First-principles data

Crystal, Symmetry, Case, Theory, Volume [Å³ per atom], experiment
Ba2AuP, R-3m, -, PBEsol+D3, 34.3, -
In5GaTe4, C2/m, -, DFT-PBEsol, 28.7, -
Cu2MgSnS2Se2, C2, -, SevenNet-l3i5 (machine-learned potential), 22.9, -
Pb4SnSe2Te3, R3m, ε_biax = -3% in the (0001) plane, DFT-r2SCAN, 31.1, -
BaPtGe3, I4mm, -, DFT-r2SCAN, 21.6, "volume = 21.31 Å³/atom (293 K, diffraction)"
RuLiO3, Pmmm, -, r2SCAN+rVV10, 11.2, -
GaAl3N3P, Amm2, under uniaxial strain of -0.5% in the [010] direction, mBEEF, 12.6, -
Pb4Zr3O10, I4/mmm, -, MACE-MPA-0 (machine-learned potential), 15.4, -
Ga2InN2As, P3m1, -, SOGGA, 16.1, -
HgZnS2, Pna2_1, -, DFT-r2SCAN, 22.5, -
scheelite-type barium tungstate, I4_1/a, ε_biax = +1% in the (001) plane, PET-OMat-S (machine-learned potential), 17.9, -
Sn2GeSe3, Cm, -, PET-MAD-S 1.6 (machine-learned potential), 26.7, -
Ag2CdGeSeTe3, Cm, under uniaxial strain of +2% in the [100] direction, DFT-PBEsol, 29.9, -
InGaBi2, I-42d, -, DFT-HSE06, 35.1, -
TiAuZnGa, Pmmm, -, DFT-HSE06, 15.8, -
NiCo2SiGe, P-6m2, at 6 GPa, DFT (LDA), 11.4, -